As measured, Co2MnGa (Fm-3m) has a saturation moment per atom of 0.975 μB (L2_1 full Heusler, single crystal, 50 K, vibrating sample magnetometry). DFT-LDA gives Heusler Co2MnGa (space group Fm-3m) a magnetic moment of 1.0 μB per atom.